Simulation summary

Calculations on ordered Rb₀.₅K₀.₅PbAs [P3m1, #156] with PET-MAD-S 1.6 (machine-learned potential) yield an elastic constant C44 of 17.64 GPa, a Poisson's ratio (Hill average) of 0.246, a longitudinal speed of sound in a polycrystal of 2.801 km/s, a transverse speed of sound in a polycrystal of 1.626 km/s and an elastic Debye temperature of 165.5 K.

Calculations on CoTiF₆ [Fm3̄m, #225] with DFT (PBEsol) yield an elastic constant C44 of 21.36 GPa, a largest spin moment on one atom of 2.715 μB, a Poisson's ratio (Hill average) of 0.323, a longitudinal speed of sound in a polycrystal of 6.886 km/s, a transverse speed of sound in a polycrystal of 3.520 km/s and an elastic Debye temperature of 483.5 K.

With MACE-MPA-0 (machine-learned potential), we obtain for Mg₄Pb [P3̄m1, #164] an elastic constant C44 of 11.47 GPa, a Poisson's ratio (Hill average) of 0.344, a longitudinal speed of sound in a polycrystal of 3.663 km/s, a transverse speed of sound in a polycrystal of 1.784 km/s and an elastic Debye temperature of 204.8 K.

With DFT (LDA), we obtain for NiAl₂ [Fm3̄m, #225] an elastic constant C44 of 55.90 GPa, a Poisson's ratio (Hill average) of 0.302, a longitudinal speed of sound in a polycrystal of 6.909 km/s, a transverse speed of sound in a polycrystal of 3.682 km/s and an elastic Debye temperature of 502.1 K.

In the lab, AlTaNi2 (Heusler, Fm-3m) shows a Debye temperature of 299 K. With SevenNet-l3i5 (machine-learned potential), we obtain for AlTaNi2 [P4/mmm] an elastic constant C44 of 67.41 GPa, a Poisson's ratio (Hill average) of 0.387, a longitudinal speed of sound in a polycrystal of 4.831 km/s, a transverse speed of sound in a polycrystal of 2.072 km/s and an elastic Debye temperature of 294.9 K.

With SevenNet-0 (machine-learned potential), we obtain for YInTeSe [R3m] an elastic constant C44 of 14.72 GPa, a Poisson's ratio (Hill average) of 0.302, a longitudinal speed of sound in a polycrystal of 3.141 km/s, a transverse speed of sound in a polycrystal of 1.672 km/s and an elastic Debye temperature of 176.0 K.

When LaS (Fm-3m) is measured, the Debye temperature is 276 K (calorimetric, low-temperature specific heat). With DFT (PBEsol), we obtain for rock-salt LaS [Fm-3m] an elastic constant C44 of 23.12 GPa, a Poisson's ratio (Hill average) of 0.293, a longitudinal speed of sound in a polycrystal of 5.052 km/s, a transverse speed of sound in a polycrystal of 2.731 km/s and an elastic Debye temperature of 312.8 K.

Calculations on Pt6CdAl [P4/mmm] (on the lattice of Pt6InAl) with PET-OMat-S (machine-learned potential) yield an elastic constant C44 of 73.22 GPa, a Poisson's ratio (Hill average) of 0.377, a longitudinal speed of sound in a polycrystal of 3.858 km/s, a transverse speed of sound in a polycrystal of 1.715 km/s and an elastic Debye temperature of 229.5 K.